HSE06 with spin-orbit coupling gives rhombohedral NaBiHf2O6 (R3) a calculated band gap of 4.21 eV.

DD-r²SCANH with spin-orbit coupling gives Pb3(AsO4)2 (C2) a calculated band gap of 5.34 eV.

DFT-r2SCAN gives tetragonal Rb2ZnPdF6 (I4/m) a magnetic moment of 0.00 μB/atom.

r²SCAN+rVV10 predicts that triclinic Tl2Al4Te9 (P-1) has a calculated least direct gap of 1.32 eV.

DFT-r2SCAN predicts that rhombohedral Li3Ga2 (R-3m) has a formation energy of -0.35 eV/atom.

optB86b-vdW predicts that trigonal AgTiTe2 (P-3m1) (remark: the magnetic order is undecided) has a largest atomic moment of 0.82 μB, a magnetisation of 0.12 T, a size of the spin polarisation at Fermi level of 63 % and a lead of parallel spins over the best other order of -2 meV per magnetic atom.

r²SCAN+U fit to orders predicts that orthorhombic Co2Mn3O8 (Pmn21) (transition: Curie) has a mean-field Curie temperature by the fit to orders of 240 K, a Curie-Weiss temperature by the fit to orders of -141 K, a magnon bandwidth by the fit to orders of 58 meV and a spin-wave stiffness by the fit to orders of 140 meV Å².

DFT-PBE gives orthorhombic CsLaCdTe3 (Cmcm) a volume of 41.9 Å³/atom. Experimentally, it has a volume of 39.28 Å³/atom (293 K, diffraction).

DFT-PBE gives TiH3 (Fm-3m) a magnetic moment of 0.00 μB/atom.

DFT-PBE gives hexagonal Sc5In3 (P63/mcm) a volume of 24.1 Å³/atom.

DFT-r2SCAN predicts that orthorhombic K2NiAs2 (Cmcm) has a volume of 26.4 Å³/atom. In experiments on it, the volume is 26.32 Å³/atom (diffraction).

r²SCAN+rVV10 gives monoclinic KCo2TcS4 (Cm) a density of 3.38 g/cm³, a cohesive energy of 4.37 eV/atom and a states at Fermi level of 0.186 per eV per atom.